Calculated properties

DFT-r2SCAN predicts that LaPd2Ga3 (space group P6/mmm, hexagonal) (biaxial ε∥ = -1.2%, (10-10) plane) has a lattice constant c of 4.253 Å, a density of 8.587 g/cm³, a mean distance to the nearest neighbour of 2.719 Å, a shortest distance from Pd to its first shell of neighbours of 2.637 Å, a longest distance from Pd to its first shell of neighbours of 2.651 Å and a strain normal to the (10-10) plane of 1.041 %. Experimentally, unstrained LaPd2Ga3 (P6/mmm) has a = 5.444, c = 4.276 Å (diffraction). DFT-PBE gives TiTaNbCo9 (space group P4mm, tetragonal) (biaxial ε∥ = +1.6%, (100) plane) a lattice constant c of 10.99 Å, a density of 9.844 g/cm³, a mean distance to the nearest neighbour of 2.544 Å, a shortest distance from Ta to its first shell of neighbours of 2.557 Å, a longest distance from Ta to its first shell of neighbours of 2.616 Å and a strain normal to the (100) plane of -1.525 %. DFT-PBE gives YSc3O6 (space group R3) (+3% biaxial strain in the (11-20) plane) a lattice constant c of 14.91 Å, a density of 4.102 g/cm³, a mean distance to the nearest neighbour of 2.098 Å, a shortest distance from O to its first shell of neighbours of 2.065 Å, a longest distance from O to its first shell of neighbours of 2.431 Å and a strain normal to the (11-20) plane of -2.528 %. DFT-PBEsol gives HgZnSeTe (space group R3m, rhombohedral) (remark: doubtful) a lattice constant c of 21.05 Å. DFT-PBE gives La2WMoN6 (space group Pmm2, orthorhombic) (+2.4% uniaxial deformation along [010]) (remark: doubtful) a lattice constant c of 4.437 Å. DFT-PBE predicts that otavite (cadmium carbonate) (space group R-3c, rhombohedral) (biaxial ε∥ = -3.6%, (10-10) plane) has a lattice constant c of 16.03 Å, a density of 4.931 g/cm³, a mean distance to the nearest neighbour of 1.493 Å, a shortest distance from C to its first shell of neighbours of 1.296 Å, a longest distance from C to its first shell of neighbours of 1.297 Å and a strain normal to the (10-10) plane of 3.574 %. When unstrained CdCO3 (R-3c) is measured, a = 4.92, c = 16.296 Å (X-ray powder diffraction). When unstrained CdCO3 (calcite type (otavite), R-3c) is measured, the density is 5.0265 g/cm³ (299 K, X-ray diffraction). DFT-PBEsol gives Mg2Zn2S3Se (space group P3m1, trigonal) (biaxial ε∥ = +1.6%, (10-10) plane) a lattice constant c of 13.16 Å, a density of 3.354 g/cm³, a mean distance to the nearest neighbour of 2.391 Å, a shortest distance from Zn to its first shell of neighbours of 2.337 Å, a longest distance from Zn to its first shell of neighbours of 2.391 Å and a strain normal to the (10-10) plane of -1.457 %. DFT-r2SCAN gives LiAuSb (space group P4/nmm) (-2% biaxial strain in the (100) plane) a lattice constant c of 6.033 Å, a density of 8.263 g/cm³, a mean distance to the nearest neighbour of 2.762 Å, a shortest distance from Li to its first shell of neighbours of 2.782 Å, a longest distance from Li to its first shell of neighbours of 3.297 Å and a strain normal to the (100) plane of 1.583 %. DFT-PBE gives Cs2Sn2Cl3Br3 (space group P4mm, tetragonal) (-0.8% uniaxial deformation along [100]) a lattice constant c of 11.55 Å, a density of 3.699 g/cm³, a mean distance to the nearest neighbour of 3.068 Å, a shortest distance from Sn to its first shell of neighbours of 2.717 Å, a longest distance from Sn to its first shell of neighbours of 3.014 Å and a mean transverse strain of 0.130 %. DFT-PBE gives InGaAs2 (space group P3m1) (-3% biaxial strain in the (10-10) plane) a lattice constant c of 6.738 Å, a density of 5.414 g/cm³, a mean distance to the nearest neighbour of 2.501 Å, a shortest distance from In to its first shell of neighbours of 2.594 Å, a longest distance from In to its first shell of neighbours of 2.626 Å and a strain normal to the (10-10) plane of 2.148 %. rev-vdW-DF2 predicts that Pd2PBr (space group P-6m2, hexagonal) (remark: doubtful) has a lattice constant c of 17.91 Å. DFT-PBEsol predicts that AgBiSeTe (space group R3m, rhombohedral) (biaxial ε∥ = -1.2%, (11-20) plane) has a lattice constant c of 18.82 Å, a density of 6.919 g/cm³, a mean distance to the nearest neighbour of 2.759 Å, a shortest distance from Te to its first shell of neighbours of 2.791 Å, a longest distance from Te to its first shell of neighbours of 2.834 Å and a strain normal to the (11-20) plane of 1.281 %. DFT-PBEsol predicts that Ga3AlP3Sb (space group P3m1, trigonal) (biaxial ε∥ = +3%, (10-10) plane) has a lattice constant c of 13.50 Å, a density of 4.047 g/cm³, a mean distance to the nearest neighbour of 2.427 Å, a shortest distance from Sb to its first shell of neighbours of 2.588 Å, a longest distance from Sb to its first shell of neighbours of 2.704 Å and a strain normal to the (10-10) plane of -1.780 %. DFT-r2SCAN gives Au5Sn (space group R32, rhombohedral) (biaxial ε∥ = +0.8%, (10-10) plane) a lattice constant c of 14.56 Å, a density of 16.51 g/cm³, a mean distance to the nearest neighbour of 2.922 Å, a shortest distance from Au to its first shell of neighbours of 2.900 Å, a longest distance from Au to its first shell of neighbours of 3.010 Å and a strain normal to the (10-10) plane of -1.171 %. Measurements on unstrained Au5Sn (ζ', hcp, R32) find a density of 17.08 g/cm³. Measurements on unstrained Au5Sn (R32) find a = 5.092, c = 14.333 Å (diffraction). DFT-PBE gives Hg2BiBr (space group R-3m, rhombohedral) (under 2 GPa) (remark: doubtful) a lattice constant c of 21.98 Å. DFT-PBEsol gives Ta3Al2C3Si2 (space group R3m, rhombohedral) (biaxial ε∥ = -0.75%, (10-10) plane) a lattice constant c of 46.28 Å, a density of 9.091 g/cm³, a mean distance to the nearest neighbour of 2.223 Å, a shortest distance from C to its first shell of neighbours of 2.040 Å, a longest distance from C to its first shell of neighbours of 2.252 Å and a strain normal to the (10-10) plane of 0.388 %.